Computed values

| Formula | Space group | Case | Functional | Remark | Result | experiment |
|---|---|---|---|---|---|---|
| Cu3PS4 | Pmn21 | - | DFT-PBE | - | a-axis length 7.311 Å; b-axis length 6.370 Å; c-axis length 6.103 Å | a = 7.282, b = 6.339, c = 6.075 Å (diffraction, on the paper's own axes) |
| NaLiSr6Ir2O12 | R32, No. 155 | - | MACE-MPA-0 (machine-learned potential) | - | aggregate shear-wave velocity VS 2.754 km s⁻¹; Debye temperature derived from elastic moduli 376.8 K | - |
| rock-salt aluminum nitride | - | (110) surface plane, film 7.2 angstroms in thickness | DFT-PBEsol | - | E_vac − E_CBM 3.79 eV | AlN (phase not stated): electron affinity = 1.9 eV (clean surface, approximate) |
| BiSbSe3 | - | 2D form | DFT-PBE | doubtful | E_vac − E_CBM 4.85 eV | - |
| bcc indium | - | (111) surface plane, film 6.6 angstroms in thickness | DFT-PBE | - | surface energy σ 0.34 J/m² | In (I4/mmm): mean surface energy = 0.674 J/m² (high temperature, near melting point) |
| TaMo3S6Te2 | P-6m2 | neutral S vacancy (site 2 of 3), 36-atom cell, from the pure elements | PET-OMat-S (machine-learned potential) | doubtful: it includes the strain energy of another functional's geometry | formation energy E_f 3.00 eV | - |
| wurtzite GaN | P63mc | (10-10) surface, 11.0 Å film | HSE06@PBE | - | VBM depth below vacuum 6.53 eV | GaN (P63mc): ionisation energy = 7.5 eV (p-type; sum of electron affinity and band gap) |
| In4AlGaAs6 | Cm, No. 8 | (010) surface plane, film 12.6 angstroms in thickness | PET-OMAD-S (machine-learned potential) | - | surface energy σ 0.54 J/m² | - |
| W2S3Se | P3m1, No. 156 | neutral S antisite on the Se site (S_Se), 24 atoms per supercell | rev-vdW-DF2 | - | calculated maximum bandgap in the neighbourhood of the Fermi energy 0.933 eV; calculated E_LUMO − E_HOMO 0.933 eV | - |
| Hf2ZrTiO8 | I-4, No. 82 | - | MACE-MPA-0 (machine-learned potential) | - | volume 11.2 Å3/atom | - |
| ZrTaNb2N4 | P-6m2 | neutral Zr vacancy, 32-atom cell | DFT-r2SCAN | - | electronic density of states near the Fermi level (within about 0.4 eV) 0.261 states/eV per atom | - |
| delta-hafnium nitride | - | (110) surface plane, film 6.4 angstroms in thickness | DFT-PBE | - | electronic density of states near the Fermi level (within about 0.2 eV) 0.435 states/eV per atom | - |